Simulation summary

formula; space group; observed; theory; volume [Å³ per atom]
SrAu2Al2; P4/nmm; -; PET-MAD-S 1.6 (machine-learned potential); 21.2
K2PdF3Br; Amm2; -; r2SCAN+D3(BJ); 19.6
Sr4Ru2CoNiSi4; I-42m; -; PET-OMat-S (machine-learned potential); 24.2
MgZr3Pt2PdAl2; Amm2; -; r2SCAN; 18.1
Mo3S2Se4; Cm; -; MACE-MPA-0+D3(BJ) (machine-learned potential); 19.1
Cu2AlFeS4; I-4; -; r2SCAN; 18.4
Fe2O3; R-3c; volume = 10.06 Å³/atom (diffraction); CHGNet 0.3.0 (machine-learned potential); 10.7
Na2PdCrF7; Imma; -; PBEsol; 13.1
ZrGe2N4; I-42d; -; r2SCAN; 11.8
Ni3AuBi8; R-3; -; PBEsol; 23.8
SrPb5Te6; P-31m; -; PBEsol; 34.3
Pt5Ag; P4/mmm; -; PET-MAD-S 1.6 (machine-learned potential); 15.7